At the r2SCAN+rVV10 level, Ra2AuBi (space group Fm-3m) shows a ρ of 9.33 g/cm^3, an energy relative to competing phases of 1 meV/atom and an E_coh per atom of 3.35 eV/atom.

At the r2SCAN+rVV10 level, antifluorite lithium sulfide (space group Fm-3m) shows a volume per atom of 15.2 Å³ per atom. In the lab, Li2S (Fm-3m) shows a volume of 15.62 Å³/atom (diffraction).

According to HSE06, Ga2SiF6 (space group Fm-3m) has a computed minimum direct band gap of 5.38 eV.

At the r2SCAN+rVV10 level, SrLa2Pb2As4 (space group P-3m1) shows a net spin moment of 0.00 μB per atom.

At the optB86b-vdW level, Hg3(BF4)F (space group P1) shows a volume per atom of 20.2 Å³ per atom.

At the r²SCAN level, Ba2UN2S2 (space group I4/mmm) shows a frequency of the highest optical mode at q = 0 neglecting LO–TO splitting of 349 1/cm.

According to r²SCAN, Pb2OF2 (space group P-4m2) has a volume per atom of 19.3 Å³ per atom. In experiments on Pb2OF2 (P42/nmc), the volume is 19.02 Å³/atom (diffraction).

At the r2SCAN, of the electrons alone, at long wavelengths level, NbON (space group C2/m) shows an index of refraction (n) of 2.826 and a birefringence δ of 0.302.

According to r2SCAN+rVV10, In2PoSe2 (space group R3m) has a ΔE_f of -0.45 eV/atom.

At the HSE06 level, Tl3TaS4 (space group I-43m) shows a volume per atom of 29.7 Å³ per atom. In experiments on it, the volume is 28.20 Å³/atom (diffraction).

At the HSE06 level, potassium tetrabromopalladate(II) (space group P4/mmm) shows a computed minimum direct band gap of 2.52 eV. When it is measured, the optical gap is 1.82 eV (single crystal, 8 K, optical absorption).

At the r²SCAN level, spinel cadmium aluminum selenide shows a volume per atom of 22.9 Å³ per atom. As measured, CdAl2Se4 (I-4) has a volume of 25.20 Å³/atom (diffraction).

At the r²SCAN level, LuAgS2 (space group I41md) shows an ε_inf of 7.08.

According to isotropic Eliashberg theory in PBEsol, Nb2CN (space group R-3m) has an isotropic Migdal–Eliashberg critical temperature of 8.4 K.

According to r2SCAN+rVV10, Th2AlH5 (space group I4/mcm) has a largest principal plasma frequency of 2.59 eV and a plasma frequency anisotropy ω_p,max/ω_p,mid of 1.0.

At the r²SCAN level, CuAuSn (space group Pnma) shows a volume per atom of 18.4 Å³ per atom.

At the PBEsol level, Li2AgSn2 (space group I41/amd) shows a computed VBM–CBM gap of 0.00 eV.

At the r²SCAN level, Ta2MoB4 (space group Immm) shows a ρ of 11.75 g/cm^3, an energy relative to competing phases of 85 meV/atom, an E_coh per atom of 7.26 eV/atom and a N(E_F) of 0.32 per eV per atom.

According to r²SCAN, antiperovskite La3SnC has a net spin moment of 0.00 μB per atom.

At the HSE06 level, silver copper sulfide (space group Cmcm) (remark: without LO-TO splitting) shows a highest optical phonon frequency at Γ of 319 1/cm.

At the r²SCAN level, Sr2GaNbO6 (space group I4/m) shows a computed VBM–CBM gap of 3.90 eV. In the lab, it shows a band gap of 3.8 eV (powder, diffuse reflectance).

At the RPBE level, ZrRuSb (space group F-43m) (compare: mixture) shows a volume calculated with the RPBE functional of 21.64 Å³ per atom and a formation energy computed using the RPBE functional of -0.549 eV/atom.

At the HSE06 level, KBiTi2O6 (space group R3) shows a computed minimum direct band gap of 4.14 eV and a computed SOC-corrected band gap of 3.87 eV. Experimentally, K0.5Bi0.5TiO3 (alloy, P4mm) has an optical gap of 3.01 eV (ceramic, direct-gap Tauc plot, UV-visible Tauc plot).

According to r²SCAN, CsZnScSe3 (space group Cmcm) has a hole DOS mass of 1.14 m₀, an energy separation between the highest and second-highest valence bands at the VBM k-point of 0.08 eV and a minimum splitting between the top two valence bands near the VBM of 0.02 eV.

At the r2SCAN+rVV10 level, molybdenum triselenide (space group P21/m) shows a volume per atom of 21.8 Å³ per atom.

At the PBEsol level, Pd3Al2 (space group I4/mmm) shows a logarithmic average phonon frequency ω_log of 13.2 meV and a product λ⟨ω²⟩ of EPC constant and mean square phonon frequency of 103 meV².

At the r2SCAN, of the electrons alone, at long wavelengths level, Tl3CuSn2S6 (space group P63) shows an index of refraction (n) of 3.180 and a birefringence δ of 0.071.

According to r²SCAN, YCuSi (space group P63/mmc) has a ΔE_f of -0.74 eV/atom.

At the r²SCAN level, ottemannite (tin sesquisulfide) shows a ρ of 4.46 g/cm^3, an energy relative to competing phases of -2 meV/atom and an E_coh per atom of 3.54 eV/atom. When it is measured, the density is 4.806 g/cm³ (ottemannite, calculated from X-ray cell).

At the r2SCAN+rVV10 level, lithium orthotitanate (space group Cmcm) shows a ρ of 2.64 g/cm^3, an energy relative to competing phases of 4 meV/atom and an E_coh per atom of 5.14 eV/atom.

According to HSE06, Ga2Se5 (space group P21) has a computed minimum direct band gap of 2.10 eV.

At the r²SCAN level, TiCoGe (space group P-62m) shows a net spin moment of 0.00 μB per atom.